Q: What does PBEsol give for Ag2VNbO6 [Fm-3m] (on the lattice of Na2VNbO6)?
A: The average electron effective mass is 0.27 m0.

Task: estimate the mBJ result for ScGaZnO₄ [R3m, No. 160] (on the lattice of InGaZnO4).
Answer: calculated VBM–CBM gap 3.79 eV

Task: estimate the PET-OMat-S (machine-learned potential) result for Fe₂CoNi [P4/mmm, No. 123] (+2% biaxial strain in the (001) plane, other dimensions held).
Answer: energy difference ΔE with respect to the unstrained lattice 10.52 meV atom⁻¹ and mean in-plane stress σ_∥ (positive = tensile) 7.122 GPa

Measurements on ScAlO3 (Pnma) find a volume of 9.30 Å³/atom (293 K, diffraction).
Task: estimate the SevenNet-0 (machine-learned potential) result for ScAlO3 [I4/mcm].
Answer: average volume per atom 9.7 Å³ per atom

Task: estimate the PBE+D4 result for InGa3Te2Se2 [P3m1] (-2.4% biaxial strain in the (0001) plane, other dimensions held).
Answer: energy difference ΔE with respect to the unstrained lattice 10.29 meV atom⁻¹ and mean in-plane stress σ_∥ (positive = tensile) -2.561 GPa

Task: estimate the PET-OMAD-S (machine-learned potential) result for Sn₃PtS₈ [R3̄m, No. 166].
Answer: K_0 41 GPa

Q: What does r²SCAN give for CdHg₃Zn₂Te₆ [P3m1, No. 156]?
A: The unit-cell parameter a is 4.527 Å, the lattice parameter c is 22.43 Å, the density is 6.720 g/cc and the average nearest-neighbor distance is 2.750 Å.

Q: What does SevenNet-l3i5 (machine-learned potential) give for BaSrNb2O6 [P4/mmm] (+3% biaxial strain in the (100) plane, other dimensions held)?
A: The energy difference ΔE with respect to the unstrained lattice is 29.57 meV atom⁻¹ and the mean in-plane stress σ_∥ (positive = tensile) is 10.54 GPa.

Task: estimate the PBE+D3(BJ) result for MoReS₂Te₂ [P6̄m2, No. 187] (at 4.5 GPa).
Answer: dilatation ΔV/V -6.822 %

Task: estimate the PBEsol result for ScInN₂ [R3̄m, No. 166] (at 12 GPa).
Answer: average volume per atom 11.3 Å³ per atom

Q: What does PBE give for ZrMg3 [Pm-3m]?
A: The calculated VBM–CBM gap is 0.00 eV.

Task: estimate the r²SCAN result for TiVAl2 [P4/mmm].
Answer: calculated VBM–CBM gap 0.00 eV